Simulation summary

Calculations on triclinic AgZnGaTe3 in P1 with DFT-HSE06 yield a calculated band gap of 0.93 eV.

With DFT-r2SCAN, we obtain for orthorhombic BaPb3SbSe2Br in Immm (remark: doubtful: the gap is so narrow that the bands may be inverted) a mean electron mass of 0.18 m_e.

With PET-OMat-S (machine-learned potential), we obtain for tetragonal Y3ScCu4 in P4/mmm a shear modulus (Hill average) of 33.41 GPa, a Young's modulus (Hill average) of 86.97 GPa, an elastic constant C11 of 109.0 GPa, an elastic constant C12 of 54.18 GPa, an elastic constant C13 of 54.14 GPa and an elastic constant C33 of 114.3 GPa.

With GAM, we obtain for scheelite-type LuVO4 in I41/a (remark: doubtful: it includes the strain energy of another functional's geometry) an energy of formation of -2.54 eV/atom.

With DFT-PBEsol, we obtain for triclinic ordered HgIn0.5Al0.5I2 in P1 (remark: doubtful) a mean electron mass of 0.39 m_e.

Calculations on cubic RhSn2 in Fm-3m with vdW-DF2 yield a volume of 24.6 Å³/atom. Measurements on RhSn2 (I4/mcm) find a volume of 19.37 Å³/atom (diffraction).

With DFT-r2SCAN, we obtain for trigonal LaYO3 in P-3m1 (+2% uniaxial strain along [0001]) a volume of 15.1 Å³/atom.

With DFT (LDA), we obtain for rhombohedral KN3 in R-3m (remark: without LO-TO splitting) a top optical phonon of 2177 cm-1. In the lab, KN3 (I4/mcm) shows a highest zone-centre phonon of 2030 cm⁻¹ (powder, IR spectroscopy).

Calculations on rhombohedral PbCdSe2 in R3m with DFT (LDA) yield an elastic constant C13 of 28.13 GPa, an elastic constant C33 of 93.10 GPa, an elastic constant C44 of 8.11 GPa and a Poisson's ratio (Hill average) of 0.373.

With DFT-r2SCAN, we obtain for L12 PdCu3 in Pm-3m a phonon-limited resistivity at 300 K of 2.8 μΩ cm.

Calculations on tetragonal ordered CdCuAs0.75P0.25 in I4mm (on the lattice of Mg4Cu4As3P) with DFT-r2SCAN yield a lowest optical phonon at the zone centre (negative if imaginary) of 48.41 cm⁻¹.

With DFT-HSE06, we obtain for tetragonal ordered Hf0.5Zr0.5RuSb in P-4m2 a density of states within about 0.2 eV of the Fermi level of 1.009 states/eV per atom, a shear modulus (Hill average) of 43.57 GPa, a Young's modulus (Hill average) of 119.6 GPa, an elastic constant C11 of 202.1 GPa, an elastic constant C12 of 155.5 GPa and an elastic constant C13 of 111.9 GPa.